DFT (PBE) run on cubic CaB6 (calcium hexaboride) (space group #221) finished: average volume per atom = 10.2 Å^3/atom [experiment: volume = 10.21 Å³/atom (diffraction)]
r2SCAN meta-GGA run on YIrAs (space group Pnma) finished: average volume per atom = 18.8 Å^3/atom
r2SCAN+rVV10 run on cubic La3Au3Bi4 (space group #220) finished: net magnetic moment μ = 0.00 Bohr magnetons per atom
HSE06 hybrid DFT run on cubic KBF4 (potassium tetrafluoroborate) (space group #215) finished: formation energy from the elements = -3.13 eV/atom [experiment: KBF4 (Pnma): formation enthalpy = -3.2501 eV/atom (298 K)]
r2SCAN meta-GGA run on orthorhombic NaOCN (sodium cyanate) (space group #31) finished: calculated minimum direct band gap = 5.49 eV
Slack's formula on r2SCAN's elastic constants run on trigonal BaZn2(PO4)2 (space group #150) finished: κL (Slack, 300 K) = 0.7 W/m-K
DFT (PBE) run on Ti3Mo2C5 (space group R-3m) finished: calculated band gap Eg = 0.00 eV
r2SCAN meta-GGA run on Ba2ScOsO6 (space group P4/mmm) finished: calculated minimum direct band gap = 1.31 eV
HSE06 hybrid DFT run on tetragonal RbNaPbSe2 (space group #119) finished: calculated band gap Eg = 0.88 eV
r2SCAN meta-GGA run on cubic LuPdTe (space group #216) finished: net magnetic moment μ = 0.00 Bohr magnetons per atom
r2SCAN meta-GGA run on tetragonal AgZnAsS4 (space group #82) finished: mass per unit volume = 3.86 g/cm³, E_hull (compound itself excluded from the hull) = 52 meV/atom, E_coh per atom = 3.05 eV/atom
HSE06 hybrid DFT run on cubic TlBaLaWO6 (space group #216) finished: calculated band gap Eg = 3.36 eV
r2SCAN meta-GGA run on hexagonal SrCuSb (space group #194) finished: mass per unit volume = 5.79 g/cm³, E_hull (compound itself excluded from the hull) = -55 meV/atom, E_coh per atom = 3.58 eV/atom
r2SCAN meta-GGA run on trigonal Li3YCl6 (space group #162) finished: average volume per atom = 22.9 Å^3/atom
HSE06 hybrid DFT run on KI3 (space group Amm2) finished: calculated minimum direct band gap = 1.45 eV
r2SCAN meta-GGA run on monoclinic TlAl3Te5 (space group #4) finished: formation energy from the elements = -0.53 eV/atom
r2SCAN meta-GGA run on MgAl2C2 (space group P63/mmc) finished: net magnetic moment μ = 0.00 Bohr magnetons per atom
r2SCANh run on hexagonal CaMgS2 (space group #186) finished: calculated minimum direct band gap = 4.02 eV, mass per unit volume = 2.27 g/cm³
DFT (PBE) run on tetragonal U3Sb2N2 (space group #139) finished: net magnetic moment μ = 0.86 Bohr magnetons per atom
r2SCAN meta-GGA run on cubic Ba2CaOsO6 (space group #225) (remark: the magnetic order is undecided) finished: net magnetic moment μ = 0.20 Bohr magnetons per atom
r2SCAN linear response, mean field run on D03 FeCo3, transition: Curie finished: linear-response mean-field estimate of the Curie point = 2765 K
r2SCAN+rVV10 run on tetragonal Hg3Au2S4 (space group #121) finished: mass per unit volume = 8.29 g/cm³, E_hull (compound itself excluded from the hull) = 90 meV/atom, E_coh per atom = 2.55 eV/atom
r2SCAN+U run on MnHfO2F2 (space group I41md) finished: maximum local magnetic moment = 4.26 μ_B, μ0M = 0.00 T, min(E_non-FM) − EFM = -2 meV per magnetic atom
r2SCAN meta-GGA run on orthorhombic EuMgGe (space group #62) finished: average volume per atom = 24.3 Å^3/atom
mBJ run on orthorhombic ordered Cs0.75Rb0.25Pb (space group #31) finished: calculated offset of the smallest direct gap above Eg from the modified Becke–Johnson (mBJ) potential = 0.13 eV
r2SCAN meta-GGA run on tetragonal RaAg2Si2 (space group #139) finished: formation energy from the elements = -0.15 eV/atom
r2SCAN+rVV10 run on tetragonal Cs2PdH4 (space group #136) finished: formation energy from the elements = -0.35 eV/atom
r2SCAN+U run on monoclinic Li2MoF5 (space group #12) finished: net magnetic moment μ = 0.00 Bohr magnetons per atom
r2SCAN+rVV10 run on calcite-type iron borate finished: average volume per atom = 8.9 Å^3/atom [experiment: volume = 8.95 Å³/atom (diffraction)]
r2SCAN meta-GGA run on tetragonal LuMn2Si2 (space group #139) finished: average volume per atom = 15.2 Å^3/atom
r2SCAN meta-GGA run on orthorhombic NiPtGe (space group #62) finished: net magnetic moment μ = 0.00 Bohr magnetons per atom
r2SCAN+U run on rhombohedral CrAsO3 (chromium(III) arsenite) (space group #148) finished: average volume per atom = 13.7 Å^3/atom